| Formula | Symmetry | System | Method | Remark | Result | experiment |
|---|---|---|---|---|---|---|
| DyAl<sub>3</sub>C<sub>3</sub> | #194 | - | DFT (PBEsol) | - | unit-cell edge length a 3.405 angstrom; c-axis length 17.12 angstrom | - |
| Sr<sub>2</sub>SbSnP | #2 | cadmium-for-antimony substitution (Cd<sub>Sb</sub>), 1 out of 6 | hybrid DFT (HSE06) | - | unit-cell edge length a 4.497 angstrom; unit-cell parameter b 7.128 angstrom; c-axis length 11.08 angstrom; mean dopant-site bond length (CN = 2) 2.843 angstrom; volumetric strain based on volume per atom 0.624 % | - |
| pinchite (Hg<sub>5</sub>O<sub>4</sub>Cl<sub>2</sub>) | - | - | hybrid DFT (HSE06) | - | unit-cell edge length a 6.196 angstrom; unit-cell parameter b 11.90 angstrom; c-axis length 11.70 angstrom | a = 6.105, b = 11.619, c = 11.71 Å (diffraction, on the paper's own axes) |
| SbAs<sub>3</sub>Te<sub>6</sub> | #11 | sulfur-for-antimony substitution (S<sub>Sb</sub>), 1 out of 4 | r2SCAN+D3(BJ) | - | unit-cell edge length a 12.06 angstrom; unit-cell parameter b 4.062 angstrom; c-axis length 13.26 angstrom; mean dopant-site bond length (CN = 3) 2.642 angstrom; volumetric strain based on volume per atom -0.550 % | - |
| Cu<sub>4</sub>SnSb | #216 | magnesium-for-tin substitution (Mg<sub>Sn</sub>), 1 out of 4 | DFT (r2SCAN) | - | unit-cell edge length a 7.175 angstrom; mean dopant-site bond length (CN = 16) 2.948 angstrom; volumetric strain based on volume per atom -1.562 % | - |
| SrPd2S4 | P21/m | - | DFT (r2SCAN) | - | unit-cell edge length a 6.559 angstrom; unit-cell parameter b 6.778 angstrom; c-axis length 7.043 angstrom | - |
| La<sub>4</sub>CoTe<sub>2</sub> | #139 | - | DFT (r2SCAN) | - | unit-cell edge length a 4.892 angstrom; c-axis length 18.01 angstrom; mass density 6.701 g/cm3; avg. NN distance r<sub>NN</sub> 2.896 angstrom; shortest interatomic distance 2.446 angstrom | - |
| Ba<sub>2</sub>SrCl<sub>6</sub> | #71 | lanthanum-for-strontium substitution (La<sub>Sr</sub>), 1 out of 4 | DFT (PBEsol) | - | unit-cell edge length a 5.036 angstrom; unit-cell parameter b 7.109 angstrom; c-axis length 15.10 angstrom; mean dopant-site bond length (CN = 8) 3.001 angstrom; volumetric strain based on volume per atom -0.281 % | - |
| ZrTiSe2Te2 | P3m1 | S substituting for Te (next to 3 Ti), 1 in 8 | r2SCAN+D3(BJ) | - | unit-cell edge length a 3.747 angstrom; c-axis length 12.81 angstrom; mean dopant-site bond length (CN = 3) 2.452 angstrom; volumetric strain based on volume per atom -1.903 % | - |
| AgGaSeTe | I212121 | Sn substituting for Ga, 1 in 8 | DFT (r2SCAN) | - | unit-cell edge length a 6.149 angstrom; unit-cell parameter b 6.308 angstrom; c-axis length 11.69 angstrom; mean dopant-site bond length (CN = 4) 2.798 angstrom; volumetric strain based on volume per atom 2.266 % | - |
| Sc<sub>2</sub>Zr<sub>3</sub>Co<sub>2</sub> | #2 | - | DFT (r2SCAN) | - | unit-cell edge length a 3.321 angstrom; unit-cell parameter b 5.791 angstrom; c-axis length 7.937 angstrom; mass density 5.837 g/cm3; avg. NN distance r<sub>NN</sub> 2.587 angstrom; average distance between Zr and its 3 nearest neighbours 2.619 angstrom | - |
| Hf<sub>2</sub>Ir | #227 | scandium-for-hafnium substitution (Sc<sub>Hf</sub>) (6-fold site), 1 out of 16 | DFT (r2SCAN) | - | unit-cell edge length a 12.34 angstrom; mean dopant-site bond length (CN = 6) 2.815 angstrom; volumetric strain based on volume per atom -0.191 % | - |
| Hf<sub>2</sub>VN<sub>3</sub> | #164 | tungsten-for-vanadium substitution (W<sub>V</sub>), 1 out of 4 | DFT (r2SCAN) | doubtful | unit-cell edge length a 3.163 angstrom; c-axis length 7.471 angstrom; mean dopant-site bond length (CN = 6) 2.198 angstrom; volumetric strain based on volume per atom 0.878 % | - |
| Fe2SSe | P4mm | Br substituting for S, 1 in 8 | r2SCAN+rVV10 | - | unit-cell edge length a 3.824 angstrom; c-axis length 5.542 angstrom | - |
| AuZnGe | F-43m | Mg substituting for Zn, 1 in 8 | DFT (r2SCAN) | - | unit-cell edge length a 6.092 angstrom; mean dopant-site bond length (CN = 4) 2.670 angstrom; volumetric strain based on volume per atom 0.765 % | - |
| Sc<sub>6</sub>Au<sub>5</sub>Ga | #65 | - | DFT (r2SCAN) | - | unit-cell edge length a 4.740 angstrom; unit-cell parameter b 14.35 angstrom; c-axis length 6.818 angstrom; mass density 9.485 g/cm3; avg. NN distance r<sub>NN</sub> 2.857 angstrom; shortest interatomic distance 2.804 angstrom | - |